Computed values

formula & space group & theory & remark & computed band gap [eV] & lab value \\
\hline
cubic Sr$_{16}$Al$_{24}$PO$_{48}$Se$_3$ & F$\bar{4}$3m & HSE & - & 0.0 & - \\
Ag2InGaSe4 & I-4 & an optimally tuned hybrid with spin-orbit coupling & - & 1.4 & AgGa0.5In0.5Se2 (alloy, I-42d): band gap = 1.4 eV (optical transmission edge) \\
A15 Mo$_3$Sn & - & r2SCAN+rVV10 & - & 0.0 & - \\
Zn2GeTe4 & I-42m & HSE & - & 1.1 & - \\
orthorhombic Cd$_3$O$_2$S & Cmc2$_1$ & HSE & - & 1.5 & - \\
Mo15N16 & Cm & HSE & - & 0.0 & - \\
trigonal neodymium copper sulfide (NdCu₃S₃) & P3̄1m & an optimally tuned hybrid & 4f levels left out & 2.0 & - \\
monoclinic Tl$_2$Zr$_3$Te$_6$ & C2/m & HSE & - & 0.0 & - \\
monoclinic Sr$_3$Si$_2$As$_4$ & C2/c & HSE & - & 1.5 & - \\
Nd2Ti2O5Se2 & I4/mmm & r²SCAN & 4f levels left out & 0.6 & - \\
triclinic Ca$_{16}$FeSi$_7$O$_{32}$ & P1 & r²SCAN & - & 1.1 & - \\
rhombohedral NaLaTi$_2$O$_6$ & R3 & HSE & - & 3.9 & - \\
rhombohedral Cd$_5$Te$_4$S & R3m & HSE & - & 1.1 & - \\
hexagonal PbSc$_3$N$_2$ & P6$_3$/mmc & r²SCAN & - & 0.0 & - \\
LiZnN & F-43m & HSE & - & 1.9 & band gap = 1.98 eV (photoacoustic spectroscopy) \\
monoclinic SrWN$_3$ & C2/c & r2SCAN+rVV10 & - & 1.7 & - \\
Rh6CuIn5 & Cmmm & r²SCAN & - & 0.0 & - \\
tetragonal AgMg$_2$AlTe$_4$ & I$\bar{4}$2m & G0W0 with spin-orbit coupling & - & 3.0 & - \\
orthorhombic Ca$_5$Zn$_6$ & Cmmm & r²SCAN & - & 0.0 & - \\
tetragonal Cr$_2$B & I4/mcm & r²SCAN & - & 0.0 & band gap = 0 eV (tetragonal, metallic, no gap) \\
monoclinic Rb$_2$TeSe$_4$ & C2/m & r2SCAN+rVV10 & - & 1.1 & - \\
MgZn7In8Al8O32 & Fmm2 & r2SCANh & - & 3.2 & - \\
tetragonal Pr$_2$O$_2$Te & I4/mmm & HSE & 4f levels left out & 2.4 & optical gap = 2.6 eV (roughly, at an unstated temperature, from a diffuse-reflectance Tauc plot, on a powder) \\
monoclinic GeXe$_{15}$N$_{16}$H$_{16}$O$_{48}$F$_{32}$ & Cm & HSE & - & 3.9 & - \\
triclinic CuV$_6$O$_{15}$ & P1 & r²SCAN & - & 0.0 & - \\
trigonal TiNi$_3$Al$_2$ & P$\bar{3}$m1 & r²SCAN & - & 0.0 & - \\
Ti3AlC2 & P63/mmc & HSE & - & 0.0 & band gap = 0 eV (MAX phase, a metal, no gap) \\
triclinic Zn$_{16}$Si$_8$O$_{31}$Se & P1 & r2SCANh & - & 3.0 & - \\
pyrophanite (MnTiO3) & R-3 & r2SCAN0 & - & 4.9 & - \\
hexagonal ZrTa$_2$B$_6$ & P6/mmm & r²SCAN & - & 0.0 & - \\
HfO2 & Pca21 & DD-r2SCANH with spin-orbit coupling & - & 6.8 & HfO2 (monoclinic, P21/c): band gap = 5.7 eV \\
CsK2Sb2Br9 & P-3m1 & r2SCAN+rVV10 & - & 1.9 & - \\